DFT results

LDA run on MgGeP2O8 (space group C2/m), +1% uniaxial strain along [001] finished: volume = 10.3 Å³ per atom
r²SCAN run on SrAg5 (space group P6/mmm) finished: volume = 21.6 Å³ per atom [measured: volume 21.47 Å³/atom (diffraction)]
GGA-PBEsol run on SrGeNb2O8 (space group C2/m), (001)-plane biaxial strain: -2% finished: volume = 14.6 Å³ per atom
GGA-PBEsol run on Hg2Ge2P3As (space group C2) finished: volume = 22.8 Å³ per atom